Computed values

rev-vdW-DF2 gives AlBN2 (Pmma) a heat of formation of -0.92 eV atom⁻¹.
PBE gives PbTi2ZrO6 (I-42m) (remark: doubtful: it includes the strain energy of another functional's geometry) a heat of formation of -2.48 eV atom⁻¹.
PBEsol predicts that GaBSb2 (R3m) has a heat of formation of 0.30 eV atom⁻¹.
r2SCAN gives HGaO2 (P2_13) (remark: doubtful: it includes the strain energy of another functional's geometry) a heat of formation of -1.62 eV atom⁻¹. In experiments on HGaO2 (Pnma), the formation enthalpy is -705.1 kJ/mol (powder, from solubility measurements and heat-capacity entropy).
r2SCAN gives Hf3NbO8 (P-4m2) (remark: doubtful: it includes the strain energy of another functional's geometry) a heat of formation of -3.52 eV atom⁻¹.
AM05 gives In4Sb3As (P-43m) a heat of formation of -0.13 eV atom⁻¹.
PET-OMat-S (machine-learned potential) gives ordered GaP0.625As0.25Sb0.125 (R3m) a heat of formation of -0.33 eV atom⁻¹.
PBEsol predicts that MoCoIr (Imma) has a heat of formation of 0.02 eV atom⁻¹.
WC gives TiMo (Pm-3m) a heat of formation of -0.05 eV atom⁻¹.
SevenNet-0 (machine-learned potential) predicts that ZrCoAs (F-43m) has a heat of formation of -0.78 eV atom⁻¹.
r2SCAN gives ScAu2NiO4 (P-3m1) (remark: not the ground state; doubtful: it includes the strain energy of another functional's geometry) a heat of formation of -1.59 eV atom⁻¹.
MACE-MPA-0 (machine-learned potential) predicts that GaAl3P4 (Pmm2) (remark: doubtful: it relaxed to a cell whose proportions differ from the given one's by over 8%) has a heat of formation of -0.33 eV atom⁻¹.
rev-vdW-DF2 predicts that GeSi2C2 (R3m) has a heat of formation of 0.59 eV atom⁻¹.
PBE+U gives YZn3CoO6 (R3m) a heat of formation of -2.14 eV atom⁻¹.
revPBE+D3(BJ) gives ordered LiBr0.5Cl0.5 (Fd-3m) (remark: doubtful: it includes the strain energy of another functional's geometry) a heat of formation of -1.91 eV atom⁻¹.
PBEsol predicts that AlIn3P4 (P-43m) has a heat of formation of -0.29 eV atom⁻¹.